DFT results

With HSE06+D3, we obtain for gallium antimonide-I a bulk modulus of 61 GPa. When it is measured, the bulk modulus is 57.92 GPa.
With r2SCAN, we obtain for potassium fluoride (Fm-3m) an energy of formation of -2.9 eV per atom. Experiment gives it a formation enthalpy of -134.5 kcal/mol (from solid metal and gaseous halogen).
Calculations on B2 cobalt aluminide (Pm-3m) with optB86b-vdW yield an energy of formation of -0.6 eV per atom. Experimentally, it has a formation enthalpy of -110 kJ/mol (thermochemical measurement).
Calculations on wurtzite gallium nitride with PBE+D3 (remark: without LO-TO splitting) yield a top optical phonon of 674 cm⁻¹. As measured, it has a highest zone-centre phonon of 692 cm⁻¹ (300 K, inelastic x-ray scattering).
Calculations on fluorite-type AuGa$_{2}$ with vdW-DF-cx yield an energy of formation of -0.2 eV per atom.
With vdW-DF2, we obtain for hexagonal cerium(III) oxide (remark: in its own antiferromagnetic order) a net moment of 0.0 μB per atom.
With r2SCAN, we obtain for ErAu$_{2}$ (I4/mmm) a volume of 20 Å³ per atom. In experiments on it, the volume is 19.94 Å³/atom (diffraction).
With HSE06+D3, we obtain for cubic potassium tantalate a highest phonon at Γ with LO-TO splitting of 835 cm⁻¹.
Calculations on europium hexaboride (Pm-3m) with BEEF-vdW yield a bulk modulus of 150 GPa. When it is measured, the bulk modulus is 167 GPa (200 K, from elastic constants).
Calculations on lithium thiogallate (Pna2$_{1}$) with r2SCAN yield a lattice constant a of 6.538 Å, a lattice constant b of 7.863 Å and a lattice constant c of 6.249 Å. Measurements on it find a = 6.513, b = 7.863, c = 6.218 Å (diffraction, on the paper's own axes).
Calculations on Cu$_{2}$MgSiS$_{4}$ (Pmn2$_{1}$) with rev-vdW-DF2 yield a volume of 19 Å³ per atom. As measured, it has a volume of 18.83 Å³/atom (293 K, diffraction).
With r2SCANh, we obtain for barium zinc pyrophosphate (P-1) (remark: of the electrons alone, at long wavelengths) a refractive index of 1.66 and a birefringence of 0.0453.
With MS2, we obtain for cubic spinel germanium nitride an isotropic shear modulus of 176 GPa, an isotropic Young's modulus of 430 GPa, an isotropic Poisson's ratio of 0.217, an elastic constant C11 of 403 GPa, an elastic constant C12 of 178 GPa and an elastic constant C13 of 178 GPa. Experimentally, it has a shear modulus of 188 GPa (laser ultrasonics).
With RPBE, we obtain for Fe3Al (Fm-3m) a volume of 12 Å³ per atom.
Calculations on yellow-phase CsSnI3 (Pnma) with vdW-DF-cx yield a volume of 43 Å³ per atom. Measurements on it find a volume of 43.59 Å³/atom (300 K, diffraction).
Calculations on Li$_{2}$Mo$_{2}$O$_{5}$(SeO$_{3}$)$_{2}$ (Pmn2$_{1}$) with HSE06 yield a computed least direct gap of 3.82 eV.